## trigonal ordered In0.5Al0.5P (P3m1), +3% biaxial strain in the (0001) plane, other dimensions held
r2SCAN results
calculated VBM–CBM gap: 1.76 eV
observed: In0.5Al0.5P (zincblende random alloy, F-43m): smallest direct gap 2.6 eV (film, low-temperature optical absorption)

## trigonal CaAl2C2 (P-3m1)
PET-OMat-S+D3(BJ) (machine-learned potential) results
elastic constant C44: 110.6 GPa
Poisson's ratio (Voigt–Reuss–Hill average): 0.165
longitudinal acoustic velocity (polycrystalline average): 9.508 km/s
transverse elastic wave velocity in the polycrystal: 6.024 km/s
Debye temperature derived from elastic moduli: 844.6 K